formula  symmetry  functional  remark  result  observed
Bi4In3HgLi  No. 215  r2SCAN+rVV10  -  formation energy from the elements -0.1 eV/atom  -
FeScGeSe5  P21/m  r2SCAN+rVV10  -  V/N 25 Å³/atom  -
Zn3MoO6  R3  r2SCAN  -  V/N 11 Å³/atom  -
Ba5SrAuScHf2Ti2O18  P3m1  r2SCAN  -  V/N 14 Å³/atom  -
RuHfScNi3Ba6O18  No. 160  r2SCAN+U  -  V/N 13 Å³/atom  -
ZnSrTeO5  No. 15  r2SCANh  -  computed bandgap 3.5 eV  -
SrLa2CoO6  Cmc21  r2SCAN+U  -  maximum atomic magnetic moment μ_max 2.98 μB; saturation magnetic polarisation J_s 0.00 T; energy of the lowest non-ferromagnetic order relative to the ferromagnetic state -1 meV per magnetic atom  -
CoLaSr2O5  No. 5  r2SCAN+U  -  V/N 14 Å³/atom  -
TiCrF8  No. 15  r2SCAN+U+rVV10  the magnetic order is undecided  maximum atomic magnetic moment μ_max 1.55 μB; saturation magnetic polarisation J_s 0.19 T; energy of the lowest non-ferromagnetic order relative to the ferromagnetic state 0.0 meV per magnetic atom  -
VBN2(10-11)  No. 186  r2SCAN  may be polar  surface energy per unit area 1.7 J m-2  -
MnY4N5  No. 87  r2SCAN  -  V/N 14 Å³/atom  -
AuCaSb  No. 194  r2SCAN+rVV10  -  V/N 25 Å³/atom  volume 23.85 Å³/atom (diffraction)